DFT results

We ran r²SCAN+rVV10 on TlPo in Fm-3m, cubic and found that its cell volume per atom is 34.0 Å³ per atom.

When Ba2SbO4 in C2/m is calculated with DFT-r2SCAN, the formation energy is -2.39 eV per atom.

We ran DFT-HSE06 on GeAs in P6_3/mmc, hexagonal and found that its calculated smallest direct gap is 1.04 eV. In experiments on GeAs (monoclinic layered, C2/m), the band gap is 0.8 eV (single crystal, 77 K, scanning tunnelling spectroscopy).

When Pd2Be in I4/mmm, tetragonal is calculated with phonons alone in r²SCAN, at 300 K, the mean free path of conduction electrons at room temperature with the r2SCAN meta-GGA is 28.6 nm.

When perovskite Sc3AlN is calculated with DFT-r2SCAN, the ρ is 3.42 g/cm3, the energy above the convex hull of competing phases is -80 meV atom⁻¹, the cohesive energy Ec is 5.29 eV per atom and the density of states at the Fermi energy is 0.48 per eV per atom.

When ScAl2 in P6_3/mmc, hexagonal is calculated with DFT-r2SCAN, the net magnetic moment μ is 0.00 μB/atom.

When LaRhGeSi in Cmcm, orthorhombic is calculated with DFT-PBEsol, the constant-volume pressure rise per kelvin at room temperature from DFT-PBEsol is 3.16 MPa/K.

When CaScO2 in I4_1/amd, tetragonal is calculated with r²SCAN, for the best-conducting or the mean polarisation, the first plasmon energy Ep (best-conducting or mean polarisation) is 2.67 eV.

When Zr2MoTc3 in R-3m, rhombohedral is calculated with r²SCAN with the coupling to phonons, the electronic specific heat coefficient γ calculated with r2SCAN is 23.52 mJ/(mol K²).

When CaCN2 in R-3m is calculated with r²SCAN+rVV10, the calculated smallest direct gap is 4.76 eV.

We ran PBEsol, at 300 K with vibrations on CuZn3 in Cmcm, orthorhombic and found that its V(300 K) from PBEsol including phonons is 13.26 Å³ per atom.

We ran DFT (LDA) on SrSb in Fm-3m and found that its ρ is 4.98 g/cm3 and its density of states at the Fermi energy is 1.39 per eV per atom.

When ordered Hf2Te0.5Se0.5 in P-6m2, hexagonal is calculated with DFT-PBEsol, the electron-phonon resistivity at 300 K is 53.3 micro-ohm cm.

We ran DFT-r2SCAN on NaLi2Ge in Fm-3m, cubic and found that its ρ is 2.59 g/cm3, its energy above the convex hull of competing phases is 69 meV atom⁻¹, its cohesive energy Ec is 2.26 eV per atom and its density of states at the Fermi energy is 0.45 per eV per atom.

We ran phonons alone in PBEsol, at 300 K on CsCl-type LiTl and found that its electron mean free path at room temperature is 8.4 nm.

When Ho2AlGe2 in P4/mbm is calculated with a learned potential, quasi-harmonic to first order, on a structure that the potential relaxed and DFT didn't, the MLIP-predicted CLTE at room temperature, averaged over the three axes is 14.4 ppm/°C, the Grüneisen parameter γ at room temperature (MLIP) is 1.87, the MLIP-predicted isochoric thermal pressure coefficient at room temperature is 3.60 MPa/K, the linear thermal expansion coefficient along the a axis at room temperature from a machine-learning potential is 20.4 ppm/°C, the MLIP-predicted axial thermal expansion coefficient αb at room temperature is 20.4 ppm/°C and the MLIP-predicted c-axis CTE at room temperature is 2.3 ppm/°C.

When BaSrNH in P3m1 is calculated with G0W0 with spin-orbit coupling, the calculated E_gap is 2.81 eV.

When Na3CrF6 in Fm-3m, cubic is calculated with r²SCAN+U, the calculated E_gap is 4.21 eV.

When Li2AgPb in Fm-3m, cubic is calculated with DFT-r2SCAN, the cell volume per atom is 18.0 Å³ per atom. When Li2AgPb (F-43m) is measured, the volume is 18.61 Å³/atom (diffraction).

We ran DFT-r2SCAN on RbCd(NO2)3 in R3, rhombohedral and found that its formation energy is -0.71 eV per atom.

We ran DD-r²SCANH with spin-orbit coupling on NaBaIrH6 in F-43m, cubic and found that its calculated E_gap is 5.45 eV.

When KTi2CO2 in P-3m1, trigonal is calculated with DFT-r2SCAN, the net magnetic moment μ is 0.00 μB/atom.

We ran DFT-r2SCAN on AlRhO3 in P6_3/mmc, hexagonal and found that its ρ is 5.98 g/cm3, its energy above the convex hull of competing phases is 20 meV atom⁻¹ and its cohesive energy Ec is 5.59 eV per atom.

We ran optB86b-vdW on 2H-LiNbSe2 and found that its ρ is 5.94 g/cm3.

When PbLaO2Br in Cmcm, orthorhombic is calculated with DFT-HSE06, the calculated E_gap is 3.93 eV.

When MgCo4Ge3 in R3, rhombohedral is calculated with DFT-r2SCAN, the net magnetic moment μ is 0.29 μB/atom.

We ran r²SCAN+rVV10 on Na2CN2 in C2/m, monoclinic and found that its ρ is 2.27 g/cm3, its energy above the convex hull of competing phases is -164 meV atom⁻¹ and its cohesive energy Ec is 4.52 eV per atom.

We ran DFT-r2SCAN on Li4O in R-3m, rhombohedral and found that its ρ is 1.21 g/cm3, its cohesive energy Ec is 2.85 eV per atom and its density of states at the Fermi energy is 0.123 per eV per atom.

We ran r²SCAN+rVV10 on ZrO(OH)2·6H2O in P2/m, monoclinic and found that its cell volume per atom is 8.7 Å³ per atom.

When BaBi2Sb in P4/mmm, tetragonal is calculated with DFT-r2SCAN, the cell volume per atom is 33.1 Å³ per atom.

When NiBeSi in Pnma is calculated with DFT-r2SCAN, the ρ is 5.24 g/cm3, the cohesive energy Ec is 4.66 eV per atom and the density of states at the Fermi energy is 0.137 per eV per atom.

When Y2SiO4Se in Pbcm, orthorhombic is calculated with DFT-HSE06, the formation energy is -3.17 eV per atom.